Computed values

formula	symmetry	system	functional	remark	result	measured
trigonal ordered Ga0.5Al0.5N	P3m1, #156	uniaxial [11-20] strain of -2.25%, laterally clamped	HSE06@PBE	-	computed smallest valence-to-conduction band gap at the same k-point 4.455 eV	-
Be3HgS2Te2	R3m	-	vdW-DF-cx	-	formation energy -0.42 eV per atom	-
NbWTe4	-	sheet, +2% biaxial strain in its plane	DFT (PBE)	-	lowest zone-center optical phonon frequency (negative if imaginary) 66.21 1/cm	-
C	Fd-3m	-	DFT (PBEsol)	without LO-TO splitting	maximum zone-center phonon frequency (no LO-TO splitting) 1306 1/cm	highest zone-centre phonon 1332 cm⁻¹ (diamond, single crystal, T2g, Raman)
hexagonal InTe (indium monotelluride)	P6_3/mmc, #194	-	DFT-LDA	-	polycrystalline P-wave velocity 3.482 km/s; transverse wave speed cT in a polycrystalline solid 1.905 km/s; Debye temperature (elastic) 205.2 K	InTe (I4/mcm): Debye temperature 169 K (single crystal, calorimetric, T^3 term of the specific heat)
hexagonal Ti5Si3C	P6_3/mcm, #193	+1.5% (0001) biaxial strain, out-of-plane dimension fixed	DFT (PBEsol)	-	computed band gap 0.00 eV	-
tetragonal ordered Sc0.5In0.5N	P4/mmm, #123	+3% strain applied along the [001] axis	DFT (PBEsol)	without LO-TO splitting	maximum zone-center phonon frequency (no LO-TO splitting) 459 1/cm	-
Bi3SbS3Te3	-	sheet, +1% biaxial strain in its plane	HSE06@PBE	-	computed band gap 1.20 eV	-